CdZn3Te4 in I-42m / HSE06 hybrid DFT / calculated energy gap: 2.00 eV
tetragonal Sc-Co-Ni compound Sc₄CoNi₂ in I4/mmm, no. 139 / revTPSS / calculated energy gap: 0.00 eV
Y3HfN4 in C2/m / r2SCAN meta-GGA / calculated energy gap: 0.00 eV
HfTe in P4/nmm / r²SCAN+rVV10 / calculated energy gap: 0.00 eV
monoclinic KCO₂N₅ in P2₁/c, no. 14 / HSE06 with spin-orbit coupling / calculated energy gap: 4.21 eV
MgTiN2 in R-3m / DD-r²SCANH / calculated energy gap: 1.24 eV
rhombohedral scandium titanium nitride (Sc₈TiN₆) in R3̄, no. 148 / r2SCAN meta-GGA / calculated energy gap: 0.00 eV
Y4N3 in R-3m / r2SCAN meta-GGA / calculated energy gap: 0.00 eV
tetragonal magnesium mercury fluoride (Mg₂HgF₆) in P4₂/mnm, no. 136 / r2SCAN meta-GGA / calculated energy gap: 3.42 eV
ZnSnF6 in R-3 / DD-RSH-CAM with spin-orbit coupling / calculated energy gap: 10.72 eV
triclinic Au₂SiF₈ in P1̄, no. 2 / HSE06 hybrid DFT / calculated energy gap: 2.90 eV
Sm4PdO7 in P-1 / HSE06 hybrid DFT (remark: 4f levels left out) / calculated energy gap: 2.79 eV
orthorhombic platinum aluminum oxide (Pt₂AlO₆) in Pnnm, no. 58 / HSE06 hybrid DFT / calculated energy gap: 0.00 eV
chalcopyrite MgSiP₂ in I4̄2d, no. 122 / r²SCANh / calculated energy gap: 2.08 eV [experiment: band gap = 2.34 eV (chalcopyrite, UV-vis-NIR transmittance)]
tetragonal lithium cadmium titanium oxide (Li₂CdTiO₄) in I4̄2m, no. 121 / HSEsol / calculated energy gap: 4.54 eV
monoclinic niobium bromide (NbBr₄) in C2/m, no. 12 / r²SCAN+rVV10 / calculated energy gap: 1.04 eV
GaCr4Te8 in F-43m / r2SCAN meta-GGA / calculated energy gap: 0.00 eV
orthorhombic Mn₈Si₂B₃ in Pmmn, no. 59 / r2SCAN meta-GGA / calculated energy gap: 0.00 eV
chalcopyrite GaAgTe₂ / DD-r²SCANH with spin-orbit coupling / calculated energy gap: 1.04 eV [experiment: band gap = 1.32 eV]
SrLaMgRuO6 in Pc / HSE06 hybrid DFT / calculated energy gap: 2.48 eV
CuHg2InSe4 in I-42m / HSE06 hybrid DFT / calculated energy gap: 0.25 eV
rhombohedral lanthanum zirconium nitride (La₅Zr₃N₈) in R3̄m, no. 166 / r2SCAN meta-GGA / calculated energy gap: 0.00 eV
monoclinic cesium uranium niobium oxide (CsUNbO₆) in P2₁/c, no. 14 / HSE06 hybrid DFT / calculated energy gap: 4.27 eV
monoclinic gold iridium selenide (AuIrSe₄) in P2/m, no. 10 / G0W0 with spin-orbit coupling / calculated energy gap: 0.67 eV
V2F7 in Imma / HSE06 hybrid DFT / calculated energy gap: 2.72 eV
tetragonal magnesium cadmium telluride (MgCdTe₂) in P4̄m2, no. 115 / DD-RSH-CAM with spin-orbit coupling / calculated energy gap: 2.62 eV
trigonal barium strontium oxide (BaSr₂O₃) in P3̄m1, no. 164 / PBE0 / calculated energy gap: 4.90 eV
orthorhombic ZnCd₂Se₂S in Imm2, no. 44 / HSE06 hybrid DFT / calculated energy gap: 1.76 eV
Ba3In2O6 in I4/mmm / evGW0 / calculated energy gap: 2.68 eV [experiment: band gap = 2.8 eV (tetragonal, powder)]
wurtz-stannite HgAg₂GeS₄ / HSE06 hybrid DFT / calculated energy gap: 1.35 eV
trigonal Sb₄SiS₇ in P3̄m1, no. 164 / HSE06+D3 / calculated energy gap: 0.49 eV
cubic Mg₂GeO₄ in Fd3̄m, no. 227 / DD-r²SCANH with spin-orbit coupling / calculated energy gap: 7.34 eV [experiment: Mg2GeO4 (spinel, Fd-3m): optical gap = 5.1 eV (film, spectroscopic ellipsometry)]